First-principles data

PtTa₂S₄Se₂ [C2/m] (at p = 3 GPa) was studied in rev-vdW-DF2, where its density of states within about 0.2 eV of the Fermi level equals 0.158 states/eV per atom.
Hf₃SnS₇Se [P3m1] was studied in r²SCAN+D3(BJ), where its volume equals 22.7 Å³ per atom.
In₇Te₁₀ [R32] was studied in GW (G0W0 from r²SCAN), where its theoretical smallest direct gap equals 1.958 eV.
4H hexagonal elemental silver (-2% [112̄0] uniaxial strain) was studied in r2SCAN, where its theoretical band gap equals 0.00 eV. As measured, unstrained Ag (Fm-3m) has a band gap of 0 eV (a metal, no gap).
Within optB88-vdW, V₅W₃Pd₄ [Imm2] (remark: doubtful: the average over energy may be far from the value at the Fermi level itself, and can even change the other way) is found to have a density of states within about 0.4 eV of the Fermi level of 0.890 states/eV per atom.
Within HSEsol, ZrO2 [P42/nmc] (+1.5% shear strain between [001] and [110]) is found to have a theoretical smallest direct gap of 5.755 eV. Experimentally, ZrO2 (tetragonal, P42/nmc) has a smallest direct gap of 5.87 eV (film, nanostructure, 5 nm layers in Al2O3 nanolaminate, Al2O3 absorption subtracted, optical transmission and reflection).
CS₂ (carbon disulphide) [P4₂/mnm] was studied in GLLB-SC, where its mean electron effective mass equals 1.79 electron masses.
MgSc2S4 [R-3m] (+3.6% shear strain between [11-20] and [1-100]) was studied in HSE06+D3(BJ), where its theoretical smallest direct gap equals 3.170 eV and its hole mass (harmonic mean over directions) equals 1.253 m_e. In the lab, unstrained MgSc2S4 (Fd-3m) shows a band gap of 3.0 eV (powder, 300 K, optical).